DFT results

tantalum tungsten telluride TaWTe (P4/nmm) by r2SCAN+rVV10 → enthalpy of formation -0.06 eV atom⁻¹
TlNbO3 (C2/c) by r2SCAN → enthalpy of formation -2.32 eV atom⁻¹
Li3BiBr3Cl3 (P31m) by r2SCAN → enthalpy of formation -1.52 eV atom⁻¹
Y2RuIn intermetallic (P4/mmm) by PBE → enthalpy of formation -0.46 eV atom⁻¹
molybdenum rhodium aluminum germanide MoRh2Al2Ge3 (P-1) by r2SCAN → enthalpy of formation -0.44 eV atom⁻¹
calcium beryllium carbide CaBeC (P-6m2) by r2SCAN → enthalpy of formation 0.02 eV atom⁻¹
Ti2BeGe2 (P4/mbm) by r2SCAN → enthalpy of formation -0.35 eV atom⁻¹
cubic perovskite CsCaCl3 (Pm-3m) by r2SCAN → enthalpy of formation -2.62 eV atom⁻¹
willemite-II silicon nitride by r2SCAN → enthalpy of formation -1.18 eV atom⁻¹; vs measured: Si3N4 (P63): formation enthalpy = -828 kJ/mol (powder, 298.15 K, fluorine combustion calorimetry)
cesium gold chloride Cs2AuCl4 (P-1) by rev-vdW-DF2 → enthalpy of formation -1.41 eV atom⁻¹
copper(II) selenide (F-43m) by PBE → enthalpy of formation -0.13 eV atom⁻¹; vs measured: CuSe (P63/mmc): formation enthalpy = -39.6 kJ/mol, or -0.205 eV per atom (at 298 K, by calorimetry)
MgRh6Ir (Fm-3m) by PBEsol → enthalpy of formation -0.15 eV atom⁻¹
MoGeSi (P4/nmm) by r2SCAN+rVV10 → enthalpy of formation -0.31 eV atom⁻¹
BaCu2As2 (I4/mmm) by r2SCAN → enthalpy of formation -0.61 eV atom⁻¹
Sr8Bi4Ta3SbO24 (P-1) by HSE06 → enthalpy of formation -2.45 eV atom⁻¹
barium magnesium selenide BaMg2Se3 (Cmc21) by PBEsol → enthalpy of formation -1.43 eV atom⁻¹
sodium lithium terbium chloride Na2LiTbCl6 (R3) by PBEsol → enthalpy of formation -2.05 eV atom⁻¹
wurtzite-derived Zn2PN3 by r2SCAN → enthalpy of formation -0.55 eV atom⁻¹
Fe2RuAl intermetallic (F-43m) by r2SCAN → enthalpy of formation -0.26 eV atom⁻¹
MgIr4Al3 (Im-3m) by PBEsol → enthalpy of formation -0.82 eV atom⁻¹
potassium barium oxide K2BaO2 (P-3m1) by r2SCAN+rVV10 → enthalpy of formation -1.82 eV atom⁻¹
sodium zirconium bromide Na2ZrBr6 (P-31m) by rev-vdW-DF2 → enthalpy of formation -1.48 eV atom⁻¹
calcium tin phosphide CaSnP2 (P3m1) by r2SCAN → enthalpy of formation -0.47 eV atom⁻¹
Cu3Al5 (F-43m) by r2SCAN → enthalpy of formation -0.17 eV atom⁻¹
barium silver arsenide BaAg4As2 (Cmmm), NSP calculation by r2SCAN → enthalpy of formation -0.40 eV atom⁻¹
Ca2ScAsO6 (R-3) by HSE06 → enthalpy of formation -2.71 eV atom⁻¹
Ba6Pb2Bi intermetallic (I4mm) by PBEsol → enthalpy of formation -0.58 eV atom⁻¹
Cs2RbKBr4 (R-3m) by r2SCAN → enthalpy of formation -2.00 eV atom⁻¹
Tl4Ge3Te5 (P1) by r2SCAN+rVV10 → enthalpy of formation -0.14 eV atom⁻¹
KBi(SO4)2 (P-3) by r2SCAN → enthalpy of formation -1.63 eV atom⁻¹
MgS (F-43m) by r2SCAN+rVV10 → enthalpy of formation -1.64 eV atom⁻¹; vs measured: MgS (rock salt, Fm-3m): formation enthalpy = -346 kJ/mol
titanium palladium oxide Ti3PdO (Pm-3m) by r2SCAN → enthalpy of formation -1.39 eV atom⁻¹